First-principles data

## monoclinic ordered In0.25Al0.75As0.125P0.125Sb0.75 (Cm)
HSE06 results
calculated smallest direct gap: 0.798 eV

## ZrMo2C2 (Immm)
SCAN+rVV10 results
remark: doubtful: it includes the strain energy of another functional's geometry
formation energy: -0.40 eV/atom

## monoclinic HfTi2PtSe8 (P2/m), [100], [010] shear strain component = +2.4%
r2SCAN+rVV10 results
calculated band gap: 0.00 eV

## monoclinic ordered Cd0.125Hg0.375Mg0.5S0.25Se0.75 (Cm)
PBEsol+D3(BJ) results
hole mass (harmonic mean over directions): 0.230 m_e

## FeCo6Pt7 (C2/m)
PBEsol results
volume: 13.0 Å³/atom

## B2 AgMg (Pm-3m)
AM05 results
volume: 17.8 Å³/atom
experiment: volume = 18.00 Å³/atom (diffraction)

## InGa3Tl4Se8 (P3m1), +0.5% biaxial strain in the (0001) plane
optPBE-vdW results
energy relative to the unstrained cell: 0.251 meV/atom
mean in-plane stress, positive in tension: 0.310 GPa

## hexagonal ScFeSb (P63mc)
WC results
magnetic moment: 0.47 μB/atom